DFT results

Calculations on Nb5TaN6 [No. 8] (ε_biax = +3% in the (001) plane) with LDA yield an average DOS within approximately ±0.4 eV of the Fermi level of 0.223 states/eV per atom.
Calculations on indium monotelluride [No. 194] with HSE06@PBE yield a calculated Eg of 0.71 eV. Measurements on InTe (P63/mmc) find a band gap of 2.1 eV (film, 1 layer, scanning tunnelling spectroscopy).
With PW91, we obtain for a two-dimensional crystal of MoW2S4Se2 a calculated smallest valence-to-conduction band gap at the same k-point of 1.633 eV.
With r²SCAN+D3(BJ), we obtain for MgZnO2 [P3m1] (P3m1 order with 50% unlike pairs) (remark: doubtful: it includes the strain energy of another functional's geometry) a ΔE relative to the P3m1 ordered structure (33% unlike pairs) of -2.109 meV atom⁻¹.
Calculations on GaAu4Sb [No. 146] with PET-OMat-S (machine-learned potential) yield a wavenumber of the lowest-lying optical phonon at the Brillouin zone centre (negative if imaginary) of -28.10 cm^-1.
Calculations on rhodium metal [No. 194] with r²SCAN (remark: without LO-TO splitting) yield a maximum zone-center phonon frequency (no LO-TO splitting) of 245 cm^-1.
With PBE, we obtain for zirconium monosilicide [No. 62] (in the TiSi lattice) a mean nearest-neighbor separation of 2.472 Å and a mean Zr-site bond distance (CN = 7) of 2.632 Å.
With MACE-MPA-0 (machine-learned potential), we obtain for Cd2AsI [No. 187] (1 GPa) an average volume per atom of 27.8 Å³/atom.
With r²SCAN, we obtain for Au6BSi2 [No. 189] an average DOS within approximately ±0.2 eV of the Fermi level of 0.268 states/eV per atom.
With PBEsol, we obtain for InAl3P2As2 [R3m] (-1.5% biaxial strain in the (0001) plane) an average volume per atom of 22.4 Å³/atom.
Calculations on alpha-tin [No. 227] with CHGNet 0.3.0 (machine-learned potential) yield an average volume per atom of 36.9 Å³/atom. Experimentally, it has a volume of 34.19 Å³/atom (diffraction).
With LDA, we obtain for Cu3Ir [No. 225] a wavenumber of the lowest-lying optical phonon at the Brillouin zone centre (negative if imaginary) of 155.1 cm^-1.